DFT results

CsMnF4 in P4/n | r2SCAN (remark: the magnetic order is undecided) | largest atomic moment 3.24 μB | magnetisation 0.47 T | lead of parallel spins over the best other order 0.0 meV per magnetic atom; vs expt.: ordered moment 4 μB (for Mn, 2.2 K, neutron powder diffraction)
K2Cu3CoO6 in R-3m | r2SCAN | volume 14.5 Å³ per atom
(ClO2)ClO4 in Cc | r2SCAN+D4 | volume 14.0 Å³ per atom
PaBC in I41/amd | r2SCAN | formation energy -0.69 eV per atom
SrMg2Sb2 in P-3m1 | r2SCAN+rVV10 | magnetic moment 0.00 μB per atom
Rb2CoH5 in P4/mmm | r2SCAN | volume 16.1 Å³ per atom
AuInSe2 in P-4m2 | r2SCAN+rVV10 | volume 27.2 Å³ per atom
SrPdIn2 in Cmcm | PBE | magnetic moment 0.00 μB per atom
MgIn2Se4 in I-42m | r2SCAN | electronic permittivity 6.07
Sr(N3)Br in P21/m | HSE06 | computed band gap 5.27 eV
PaUO4Cl2 in Cm | r2SCAN+rVV10 | shear modulus 35 GPa | Young's modulus 86 GPa
K2ZnI4 in P21 | r2SCAN+rVV10 | computed band gap 3.74 eV
BaTeO4 in I41/a | r2SCAN | formation energy -1.89 eV per atom
KSc2F7 in Cmmm | r2SCAN | volume 12.8 Å³ per atom
YPt2Al in P63/mmc | r2SCAN | volume 18.9 Å³ per atom
Rb3MnO4 in P21/m | PBE | formation energy -1.70 eV per atom
TbNbO4 in C2/c | r2SCAN | volume 12.4 Å³ per atom; vs expt.: volume 12.99 Å³/atom (296 K, diffraction)
TlFeS2 in C2/m | r2SCAN+rVV10 | volume 23.4 Å³ per atom; vs expt.: volume 23.69 Å³/atom (diffraction)
ZnBe2Se3 in Cmc21 | HSE06 | computed band gap 3.96 eV
FeHAs2O7 in P1 | r2SCAN+U | density 4.04 g/cm³ | energy above competing phases 2 meV/atom
Ni6Ge2Si in P-62m | r2SCAN | bulk modulus 187 GPa
SrIn2S4 in Cccm | PBE | volume 26.9 Å³ per atom; vs expt.: SrIn2S4 (Fddd): volume 25.66 Å³/atom (diffraction)
Co2P in Fm-3m, double counting: fixed, kelvin: 600 | PBEsol+DMFT at 600 K with a fixed double counting | magnetic ions' share of the states at the poorer edge of the gap by DMFT, taken as 0 if there is no gap or a wide band sets it 0.0 %
Rb2MnF5 in P4/mmm | r2SCAN+rVV10 | magnetic moment 0.00 μB per atom